Simulation summary

compound & space group & case & method & remark & result & experiment \\
\hline
Mo$_2$Se$_3$Te & P$\bar{3}$m1, trigonal & P$\bar{3}$m1 configuration, 6% heteroatomic pairs & PBE+D3(BJ) & - & relative energy vs. the P3m1 ordering with 6% heteroatomic pairs 1.546 meV atom⁻¹ & - \\
V$_2$SrBaO$_6$ & P6$_3$/mmc, hexagonal & - & PBE+U & - & formation energy from the elements -2.85 eV/atom & - \\
Nb$_2$ZrN$_3$ & Immm, orthorhombic & -2.4% (100) biaxial strain & PET-OMat-S (machine-learned potential) & - & E$_{strain}$ 20.34 meV atom⁻¹; average in-plane stress (σ$_{xx}$ + σ$_{yy}$)/2 (tensile > 0) -12.22 GPa & - \\
wurtzite AlN & P63mc & +1.5% biaxial strain in the (0001) plane, other dimensions held & GGA-PBEsol & without LO-TO splitting & highest optical phonon frequency at Γ 693 cm⁻¹ & AlN (F-43m): highest zone-centre phonon 646 cm⁻¹ (film, infrared spectroscopic ellipsometry) \\